According to DFT-HSE06, dolomite (calcium magnesium carbonate) has a lattice parameter a of 4.809 Å and a lattice parameter c of 16.091 Å. When it is measured, a = 4.807, c = 16.003 Å (dolomite, single crystal).
At the r2SCAN+D4 level, α-dysprosium(III) sulfide shows a lattice parameter a of 7.270 Å, a b-axis lattice constant of 3.866 Å and a lattice parameter c of 15.111 Å. Experimentally, it has a = 10.624, b = 3.866, c = 10.444 Å (X-ray diffraction, on the paper's own axes).
According to DFT-PBE, C15 ZrZn2 has a lattice parameter a of 7.398 Å. Experiment gives ZrZn2 (Fd-3m) a = 7.396 Å (C15 Cu2Mg type).
At the HSE06+D3 level, half-Heusler GdPdBi shows a lattice parameter a of 6.591 Å. When it is measured, a = 6.68 Å (single crystal, XRD on crystal facets).
According to HSEsol, Ba(IO3)2·H2O in C2/c, #15 has a lattice parameter a of 13.078 Å, a b-axis lattice constant of 7.961 Å, a lattice parameter c of 8.846 Å and a unit cell parameter beta of 131.15 deg. In the lab, Ba(IO3)2·H2O (C2/c) shows b = 7.981 Å (single crystal, 295 K, single-crystal X-ray diffraction, on the paper's own axes).
At the DFT-PBEsol level, PbTaSe2 in P-6m2, #187 shows a lattice parameter a of 3.423 Å and a lattice parameter c of 9.342 Å. Experiment gives it a = 3.45, c = 9.35 Å (alpha phase, hexagonal, X-ray diffraction).
At the DFT-PBEsol level, iridium sesquisulfide in Pbcn, #60 shows a lattice parameter a of 8.427 Å and a lattice parameter c of 6.119 Å.
According to rVV10, SrBi2O6 in P-31m, #162 has a lattice parameter a of 5.690 Å and a lattice parameter c of 5.310 Å. As measured, it has a = 5.541, c = 5.34 Å (diffraction).
At the revPBE level, ScCu2 in I4/mmm, #139 shows a lattice parameter a of 3.337 Å and a lattice parameter c of 8.443 Å.
According to PBE0, CaMg2Bi2 in P-3m1 has a lattice parameter a of 4.754 Å and a lattice parameter c of 7.697 Å. Measurements on CaMg2Bi2 (P-3m1) find a = 4.733, c = 7.678 Å (CaAl2Si2 type, trigonal, 300 K, neutron powder diffraction).
At the vdW-DF-cx level, titanium dibromide in P-3m1, #164 shows a lattice parameter a of 3.557 Å and a lattice parameter c of 6.530 Å. In the lab, it shows a = 3.629, c = 6.492 Å (CdI2 type).
According to B3LYP, CrB-type scandium monosilicide in Cmcm, #63 has a lattice parameter a of 4.027 Å, a b-axis lattice constant of 9.938 Å and a lattice parameter c of 3.678 Å. As measured, ScSi (Cmcm) has a = 3.988, b = 9.882, c = 3.659 Å (powder, experimental cell quoted from ICSD 42946, on the paper's own axes).
At the rVV10 level, cubic zinc sulphide shows a lattice parameter a of 5.458 Å. Experimentally, it has a = 5.412 Å (3C).
At the HSEsol level, rutile lead(IV) oxide shows a lattice parameter a of 4.923 Å and a lattice parameter c of 3.347 Å. In experiments on it, a = 4.958, c = 3.388 Å (diffraction).
At the vdW-DF3-opt2 level, bismuthinite (bismuth(III) sulfide) in Pnma, #62 shows a lattice parameter a of 11.253 Å, a b-axis lattice constant of 4.000 Å and a lattice parameter c of 11.042 Å. In experiments on it, a = 11.345, b = 3.994, c = 11.193 Å (diffraction, on the paper's own axes).
According to PBE0, Cs in Im-3m has a lattice parameter a of 6.250 Å. Experimentally, Cs (Im-3m) has a = 6.05 Å (bcc).